{"formula": "O₂S", "sg": "P2₁", "case": "under 1.5 GPa", "experimental value": "O2S (Aea2) at ambient pressure: volume = 18.45 Å³/atom (143 K, diffraction)", "xc": "HSE06+D3", "average volume per atom [Å^3/atom]": 16.7}
{"formula": "CuNSTi", "sg": "R3̄m", "xc": "DFT-r2SCAN", "average volume per atom [Å^3/atom]": 12.8}
{"formula": "Ag₄Ba₂GaIn₃", "sg": "P4̄m2", "xc": "PET-OMat-S (machine-learned potential)", "remark": "doubtful: it relaxed to a cell whose proportions differ from the given one's by over 8%", "average volume per atom [Å^3/atom]": 27.3}
{"formula": "CaSb", "sg": "P6₃/mmc", "case": "(0001) in-plane biaxial strain of +4.5%", "xc": "DFT-HSE06", "average volume per atom [Å^3/atom]": 35.0}
{"formula": "BaLaO6I", "sg": "P312", "xc": "DFT-r2SCAN", "average volume per atom [Å^3/atom]": 17.8}
{"formula": "RbLi2InF6", "sg": "R-3", "xc": "DFT-r2SCAN", "average volume per atom [Å^3/atom]": 15.8}
{"formula": "C₁₁H₇N", "sg": "P2₁", "case": "(001) in-plane biaxial strain of +2.25%", "experimental value": "unstrained C11H7N (P21): volume = 10.20 Å³/atom (100 K, diffraction)", "xc": "r2SCAN+D3(BJ)", "average volume per atom [Å^3/atom]": 10.2}
{"formula": "Mo₂ReTe₈V", "sg": "Imm2", "case": "(010) in-plane biaxial strain of -1%", "xc": "rev-vdW-DF2", "average volume per atom [Å^3/atom]": 24.7}
{"formula": "TiMo15", "sg": "Pm-3m", "xc": "EAM (force field)", "average volume per atom [Å^3/atom]": 15.7}
{"formula": "AgF₂LiSr₂Te₂", "sg": "P4̄m2", "xc": "PET-MAD-S 1.6 (machine-learned potential)", "average volume per atom [Å^3/atom]": 22.5}
{"formula": "InN₆Sc₄Y", "sg": "P2/m", "xc": "PET-MAD-S 1.6 (machine-learned potential)", "average volume per atom [Å^3/atom]": 12.1}
{"formula": "Al₃Co₃MoTa", "sg": "Pmm2", "xc": "DFT-r2SCAN", "remark": "doubtful", "average volume per atom [Å^3/atom]": 13.6}
{"formula": "Co2Ag", "sg": "I4/mcm", "xc": "EAM (force field)", "average volume per atom [Å^3/atom]": 14.5}
{"formula": "In2CaGe", "sg": "Fm-3m", "xc": "DFT-HSE06", "average volume per atom [Å^3/atom]": 25.9}
{"formula": "HgAsP", "sg": "R3m", "xc": "SevenNet-0 (machine-learned potential)", "remark": "doubtful: it relaxed to a cell whose proportions differ from the given one's by over 8%", "average volume per atom [Å^3/atom]": 27.9}
{"formula": "C₆H₉N₃S₂", "sg": "P2₁", "case": "(001) in-plane biaxial strain of +1.2%", "xc": "rVV10", "average volume per atom [Å^3/atom]": 11.8}
{"formula": "AgBrO₂Sr₂", "sg": "R3̄m", "xc": "DFT-r2SCAN", "average volume per atom [Å^3/atom]": 23.3}
{"formula": "rocksalt BiPu", "xc": "DFT-HSE06", "average volume per atom [Å^3/atom]": 34.1}
{"formula": "Mn₃Sn", "sg": "Fm3̄m", "case": "-4.5% strain applied along the [001] axis", "experimental value": "unstrained Mn3Sn (P63/mmc): volume = 15.77 Å³/atom (diffraction)", "xc": "OFR2", "remark": "not the ground state; doubtful", "average volume per atom [Å^3/atom]": 14.0}
{"formula": "GaBAs2", "sg": "Pmc21", "xc": "vdW-DF3-opt2", "average volume per atom [Å^3/atom]": 18.1}
{"formula": "Na₃O₄Sb", "sg": "I4̄3m", "experimental value": "Na3O4Sb (P2/c): volume = 12.21 Å³/atom (diffraction)", "xc": "DFT-r2SCAN", "average volume per atom [Å^3/atom]": 13.3}
{"formula": "Sc4InSeS2", "sg": "P2/m", "xc": "DFT (LDA)", "average volume per atom [Å^3/atom]": 18.7}
{"formula": "BiN₂PSr₆", "sg": "Fm3̄m", "xc": "DFT-r2SCAN", "average volume per atom [Å^3/atom]": 27.3}
{"formula": "PbSn2Mg2Te5", "sg": "I4mm", "case": "+3% uniaxial strain along [110]", "xc": "TPSS", "average volume per atom [Å^3/atom]": 31.7}